At the r²SCAN+D4 level, beta-Si3N4 (space group P63/m) shows a volume per atom of 10.3 Å³/atom. As measured, it has a volume of 10.40 Å³/atom (295 K, diffraction).

According to SevenNet-0 (machine-learned potential), Pt2CuAl6 (space group I4/mmm) has a volume per atom of 17.0 Å³/atom.